Calculated properties

Crystal & Space group & System & Functional & Remark & Result & experiment \\
\hline
monoclinic Pb2HgS2I2 & C2/m & neutral antisite Pb on the Hg sublattice (Pb_Hg), 35-site supercell & rVV10 & - & computed maximum gap around the Fermi energy 1.617 eV; computed energy of the lowest unoccupied state relative to the highest occupied state 1.617 eV & - \\
tetragonal Mg2TiO4 & - & vanadium-for-Mg substitution (6-fold site), substitution level 1/8 & PBEsol+U & - & computed maximum gap around the Fermi energy 2.275 eV; computed energy of the lowest unoccupied state relative to the highest occupied state 1.125 eV & - \\
tetragonal Sr2MnS2F2 & P-4m2 & In-for-Mn substitution (In_Mn), substitution level 1/4 & r²SCANh & doubtful: the moment doesn't fit the electron count, so bands are partly filled on this k-mesh & computed maximum gap around the Fermi energy 1.629 eV; computed energy of the lowest unoccupied state relative to the highest occupied state 0.000 eV; total spin magnetic moment of the cell 4.5 μ_B; maximum local spin moment 4.393 μ_B & - \\
monoclinic ordered Sn0.5Ge0.5S0.125Se0.875 & Pm & neutral missing Se atom (v_Se) (site 4 of 5), 32-site supercell & r²SCAN0 & - & computed maximum gap around the Fermi energy 1.456 eV; computed energy of the lowest unoccupied state relative to the highest occupied state 1.456 eV & - \\
trigonal In2GaTeSe2 & P3m1 & Si-for-Ga substitution (Si_Ga) (next to 1 In and 3 Se), dopant: Si, 16.7% & r²SCAN+D3(BJ) & doubtful: the moment doesn't fit the electron count, so bands are partly filled on this k-mesh & computed maximum gap around the Fermi energy 0.204 eV; computed energy of the lowest unoccupied state relative to the highest occupied state 0.000 eV & - \\
La3SeO3 & R-3 & neutral O vacancy, 28-atom cell & HSE06 & - & computed maximum gap around the Fermi energy 2.326 eV; computed energy of the lowest unoccupied state relative to the highest occupied state 0.532 eV & - \\
rhombohedral MgIn2GeO6 & R3 & - & AK13 & - & computed maximum gap around the Fermi energy 3.290 eV; computed energy of the lowest unoccupied state relative to the highest occupied state 3.290 eV & - \\
trigonal Cd2HgSe2Te & P3m1 & S-for-Te substitution (S_Te), substitution level 1/4 & HSE06 & - & computed maximum gap around the Fermi energy 0.584 eV; computed energy of the lowest unoccupied state relative to the highest occupied state 0.584 eV & - \\
tetragonal AlAs & P42/mnm & - & HSE06 & - & computed maximum gap around the Fermi energy 2.074 eV; computed energy of the lowest unoccupied state relative to the highest occupied state 2.074 eV & AlAs (F-43m): band gap 2.16 eV (approximate) \\
tetragonal YCuOSe & P4/nmm & Ni-for-Cu substitution (Ni_Cu), substitution level 1/8 & r2SCAN & doubtful: the run may have ended in a false, metastable or unconverged electronic or spin state & computed maximum gap around the Fermi energy 1.125 eV; computed energy of the lowest unoccupied state relative to the highest occupied state 0.000 eV & undoped YCuOSe (P4/nmm): optical gap 2.58 eV (polycrystal, bulk) \\
ilmenite-type ZnTiO3 & - & Ru-for-Zn substitution (Ru_Zn), substitution level 1/8 & HSE06 & - & computed maximum gap around the Fermi energy 2.429 eV; computed energy of the lowest unoccupied state relative to the highest occupied state 2.429 eV & undoped ZnTiO3 (R-3): band gap 3.06 eV \\
monoclinic ordered CdS0.2Se0.2Te0.6 & Cm & - & HSEsol & - & computed maximum gap around the Fermi energy 0.863 eV; computed energy of the lowest unoccupied state relative to the highest occupied state 0.863 eV & - \\
trigonal GeC & P3m1 & - & HSEsol & - & computed maximum gap around the Fermi energy 2.612 eV; computed energy of the lowest unoccupied state relative to the highest occupied state 2.612 eV & - \\
ilmenite-type ZnGeO3 & - & Re-for-Zn substitution (Re_Zn), substitution level 1/8 & PBEsol & doubtful: the moment doesn't fit the electron count, so bands are partly filled on this k-mesh & computed maximum gap around the Fermi energy 2.252 eV; computed energy of the lowest unoccupied state relative to the highest occupied state 0.000 eV & - \\
Lu2O2Se & P63/mmc & neutral O interstitial, 30-atom cell & r2SCAN & - & computed maximum gap around the Fermi energy 1.839 eV; computed energy of the lowest unoccupied state relative to the highest occupied state 1.839 eV & - \\
orthorhombic SrMg2Ti2O7 & Imm2 & neutral missing O atom (v_O) (next to 1 Mg and 2 Ti), 24-site supercell & HSE06 & doubtful: the moment doesn't fit the electron count, so bands are partly filled on this k-mesh & computed maximum gap around the Fermi energy 2.428 eV; computed energy of the lowest unoccupied state relative to the highest occupied state 0.000 eV; total spin magnetic moment of the cell 1.5 μ_B; maximum local spin moment 0.334 μ_B & - \\
triclinic Na4Zr2Ge4SO13 & P1 & - & HSE06 & - & computed maximum gap around the Fermi energy 4.962 eV; computed energy of the lowest unoccupied state relative to the highest occupied state 4.962 eV & - \\
AlSeAt & C2/m & neutral Al-on-Se antisite, 36-atom cell & rVV10 & - & computed maximum gap around the Fermi energy 0.317 eV; computed energy of the lowest unoccupied state relative to the highest occupied state 0.317 eV & - \\
wolframite InTaO4 & P2/c & - & r²SCAN+D3(BJ)-ATM & - & computed maximum gap around the Fermi energy 4.285 eV; computed energy of the lowest unoccupied state relative to the highest occupied state 4.285 eV & - \\
orthorhombic LiBeSb & Cmc21 & Mg-for-Li substitution (Mg_Li), substitution level 1/8 & HSE06 & - & computed maximum gap around the Fermi energy 0.588 eV; computed energy of the lowest unoccupied state relative to the highest occupied state 0.000 eV & - \\
tetragonal Ba4SbSe2Br & I4/mmm & neutral missing Br atom (v_Br), 32-site supercell & HSEsol & - & computed maximum gap around the Fermi energy 0.804 eV; computed energy of the lowest unoccupied state relative to the highest occupied state 0.804 eV; total spin magnetic moment of the cell 1 μ_B; maximum local spin moment 0.013 μ_B & - \\
monoclinic ordered PbS0.75Te0.25 & Pm & neutral native Te interstitial (Te_i), 32-site supercell & HSE06 & - & computed maximum gap around the Fermi energy 0.844 eV; computed energy of the lowest unoccupied state relative to the highest occupied state 0.844 eV & - \\
CaPb2Te3 & P-3m1 & neutral He interstitial, 24-atom cell & optPBE-vdW & - & computed maximum gap around the Fermi energy 1.251 eV; computed energy of the lowest unoccupied state relative to the highest occupied state 1.251 eV & - \\
AsP3 & - & Te substituting for As in a sheet, 1 in 12 & r²SCAN+rVV10 & - & computed maximum gap around the Fermi energy 0.869 eV; computed energy of the lowest unoccupied state relative to the highest occupied state 0.869 eV & - \\
Cu2ZnSiSSe3 & Cm & Ga substituting for Zn, 1 in 4 & HSE06 & - & computed maximum gap around the Fermi energy 0.985 eV; computed energy of the lowest unoccupied state relative to the highest occupied state 0.000 eV & - \\
orthorhombic Cs2PtCl2Br2 & Pmm2 & neutral antisite Pt on the Br sublattice (Pt_Br), 28-site supercell & HSEsol & - & computed maximum gap around the Fermi energy 1.708 eV; computed energy of the lowest unoccupied state relative to the highest occupied state 1.708 eV; total spin magnetic moment of the cell 1 μ_B; maximum local spin moment 0.692 μ_B & - \\
orthorhombic CoZnSnO4 & Imma & neutral missing Zn atom (v_Zn), 28-site supercell & r2SCAN & - & computed maximum gap around the Fermi energy 0.350 eV & - \\
tetragonal BaZrO3 & I4/mcm & Ca-for-Zr substitution (Ca_Zr), dopant: Ca, 25% & PBEsol & - & computed maximum gap around the Fermi energy 3.326 eV; computed energy of the lowest unoccupied state relative to the highest occupied state 0.000 eV & undoped BaZrO3 (cubic perovskite, Pm-3m): band gap 4.8 eV (powder, UV-visible spectroscopy) \\
Mg3BN3 & P4/mmm & - & HSE06 & - & computed maximum gap around the Fermi energy 1.351 eV; computed energy of the lowest unoccupied state relative to the highest occupied state 1.351 eV & - \\
orthorhombic BaMgTe2O7 & Ama2 & Se-for-O substitution (Se_O) (site 1 of 5), substitution level 1/28 & PBE0-1/3 & - & computed maximum gap around the Fermi energy 4.543 eV; computed energy of the lowest unoccupied state relative to the highest occupied state 4.543 eV & - \\
beta-TeI & C2/m & Bi substituting for Te (5-fold site), 1 in 12 & B3PW91 & - & computed maximum gap around the Fermi energy 1.076 eV; computed energy of the lowest unoccupied state relative to the highest occupied state 1.076 eV; total spin magnetic moment of the cell 1 μ_B; maximum local spin moment 0.276 μ_B & undoped TeI (β, C2/m): band gap 0.78 eV (single crystal, thermal gap from conductivity, electrical conductivity vs temperature) \\
triclinic ordered Sn0.8Ge0.2S0.8Se1.2 & P1 & - & HSE06+D3(BJ) & - & computed maximum gap around the Fermi energy 1.039 eV; computed energy of the lowest unoccupied state relative to the highest occupied state 1.039 eV & - \\